How well do first-principles methods describe C14H10Br2 (P21/c)?

Volume. Calculations give 11.1 Å³/atom with rVV10, 11.54 Å³/atom with HSE06+D3 and 11.14 Å³/atom with r2SCAN+D3(BJ). Measurements give 11.83 Å³/atom (293 K, diffraction).